PbBrCl in Cmmm, no. 65, at the lattice parameters of CaBrCl; HSE06@PBE; calculated smallest valence-to-conduction band gap at the same k-point: 3.076 eV
C14H8Se2 in P2_1/c, no. 14, +2% (100) biaxial strain; rVV10; calculated smallest valence-to-conduction band gap at the same k-point: 2.308 eV
NaAs3O4Br2 in Amm2, no. 38; HSE06; calculated smallest valence-to-conduction band gap at the same k-point: 2.552 eV; directionally averaged hole effective mass (harmonic mean): 0.923 mₑ
Cu2ZnGeS4 in Ama2, no. 40, -3% (001) biaxial strain; M06 (remark: doubtful: the result may owe much to the strain of another method's geometry); calculated smallest valence-to-conduction band gap at the same k-point: 2.162 eV; median of the energy distribution of optical transitions: 7.070 eV [measured: unstrained Cu2ZnGeS4 (Pmn21): smallest direct gap = 2.38 eV (300 K, electrolyte electroreflectance)]
C24H16S2 in P2_1/c, no. 14, at 0.5 GPa; optB88-vdW; calculated smallest valence-to-conduction band gap at the same k-point: 1.867 eV
AlAu3O6 in P-1, no. 2; HSE06; calculated smallest valence-to-conduction band gap at the same k-point: 2.628 eV
Ba2La2O5 in P4/mmm; HSE06; calculated smallest valence-to-conduction band gap at the same k-point: 3.337 eV
ZnTiN2 in I4_1/amd, no. 141; HSE06 (remark: doubtful); calculated smallest valence-to-conduction band gap at the same k-point: 1.542 eV
Fr2Sb3 in Fmmm; B3PW91 (remark: doubtful); calculated smallest valence-to-conduction band gap at the same k-point: 0.959 eV
Ag4Hg2SiGeSe4Te4 in C2, no. 5; HSE06; calculated smallest valence-to-conduction band gap at the same k-point: 0.947 eV; directionally averaged hole effective mass (harmonic mean): 0.210 mₑ
SiC in Pnnm, no. 58; PBEsol; calculated smallest valence-to-conduction band gap at the same k-point: 0.898 eV [measured: SiC (3C, F-43m): smallest direct gap = 6.0 eV (298 K)]
KTlBr2 in R-3m, no. 166, at the lattice parameters of KTlI2; LDA; calculated smallest valence-to-conduction band gap at the same k-point: 2.999 eV
Pb7S3Se3Te in R3m, no. 160, +1% (0001) biaxial strain; PBEsol; calculated smallest valence-to-conduction band gap at the same k-point: 0.273 eV
BeCd4S5 in I-4, no. 82; HSE06; calculated smallest valence-to-conduction band gap at the same k-point: 2.613 eV; directionally averaged hole effective mass (harmonic mean): 0.420 mₑ
Mg4SnSiO8 in P3m1, no. 156, -1% uniaxial deformation along [1-100]; HSE06; calculated smallest valence-to-conduction band gap at the same k-point: 4.798 eV
La4Ti3O12 in R-3, +0.8% biaxial strain in the (0001) plane; r²SCAN; calculated smallest valence-to-conduction band gap at the same k-point: 3.347 eV [measured: unstrained La4Ti3O12 (R-3): band gap = 3.9 eV (powder, diffuse reflectance)]
CsVN2 in Fd-3m, no. 227, +1% [110] uniaxial strain, lateral dimensions fixed; HSE06; calculated smallest valence-to-conduction band gap at the same k-point: 1.245 eV; total energy per atom referenced to zero strain: 1.016 meV per atom; uniaxial stress (tension positive): 1.971 GPa
Ge2H12B2N2 in P2_1/c, no. 14, at 4 GPa; LC-ωPBE; calculated smallest valence-to-conduction band gap at the same k-point: 9.742 eV
SbGaCl6 in R-3, no. 148; HSE06; calculated smallest valence-to-conduction band gap at the same k-point: 3.132 eV; G_VRH: 18.24 GPa; Hill-averaged Young's modulus: 43.91 GPa; C11: 43.40 GPa; C12: 4.19 GPa; C13: 19.85 GPa
C6H8Cl2N2Ni in P2/c, no. 13, at 1.5 GPa; r2SCAN+rVV10; calculated smallest valence-to-conduction band gap at the same k-point: 1.117 eV
Rb2CaCl2Br2 in I4/mmm, no. 139; HSE06; calculated smallest valence-to-conduction band gap at the same k-point: 5.840 eV
Pb2SeTe in Pmn2_1, no. 31; GW (G0W0@HSE06); calculated smallest valence-to-conduction band gap at the same k-point: 0.994 eV [measured: PbSe0.5Te0.5 (alloy, Fm-3m): band gap = 0.3 eV (300 K, optical gap)]
Mg3Hg2Se5 in I-4m2, no. 119, -0.75% (001) biaxial strain; DD-r2SCANH; calculated smallest valence-to-conduction band gap at the same k-point: 1.586 eV
CdGa4Sb4Se in R3m, no. 160; HSE06; calculated smallest valence-to-conduction band gap at the same k-point: 0.774 eV